First-principles data

MnS$_2$ (space group Pnma, orthorhombic) by GGA-PBEsol (remark: not the ground state) -> atomic volume 16 Å³ per atom [experiment: MnS2 (Pa-3): volume = 18.76 Å³/atom (diffraction)]
LiS (space group P6$_3$/mmc, hexagonal) by PBE0@PBE -> calculated band gap 2.8 eV
SnGe$_4$C (space group P3m1, trigonal), neutral C vacancy, 24-atom simulation cell, with respect to the elemental phases by LDA -> formation energy -2.5 eV
2H-Ge, (11$\bar{2}$0) surface plane, 6.0 Å slab, dangling bonds saturated with H by SCAN -> electron affinity (EA) 2.9 eV
Zn$_5$MgO$_6$ (space group P3m1, trigonal) by GGA-PBEsol -> a 3.241 Å, cell length c 15.56 Å
ordered Zn$_{0.5}$Cd$_{0.5}$Te (space group P$\bar{4}$m2, tetragonal), Bi at the Cd position, 25% Bi doping by r²SCAN (remark: doubtful: the moment doesn't fit the electron count, so bands are partly filled on this k-mesh) -> total spin moment m$_s$ of the cell 0.648 μ_B, largest single-site spin moment (m$_{max}$) 0.187 μ_B
ordered Sn$_{0.2}$Si$_{0.8}$ (space group Cm, monoclinic), neutral Si vacancy (site 7 of 8), 30-site supercell, μ_Si at the Si-rich limit by SevenNet-l3i5 (machine-learned potential) -> formation energy 1.3 eV
B2 CsH, (110) surface plane, 5.4 Å thick film by HSEsol -> calculated band gap 2.8 eV [experiment: CsH (Fm-3m): band gap = 4.4 eV (at zero pressure)]
Nb3S3TeSe2, sheet by GGA-PBEsol (remark: doubtful: the cell and its end members may not have kept one structure) -> mixing energy relative to isostructural NbSSe and NbSTe sheets -3.009 meV/atom
Al$_2$Ni$_2$ZrHf (space group P$\bar{6}$2m, hexagonal), neutral Zr vacancy, 36-atom simulation cell, with respect to the elemental phases by GGA-PBE (remark: doubtful: it includes the strain energy of another functional's geometry) -> formation energy 3.3 eV
zinc-blende CdTe by LDA -> calculated band gap 0.6 eV [experiment: band gap = 1.5 eV (bulk)]
GeSb$_2$Se$_2$Te$_2$ (space group R3m, rhombohedral), two-dimensional crystal, 1 monolayer by rev-vdW-DF2 -> cleavage energy 0.3 J/m²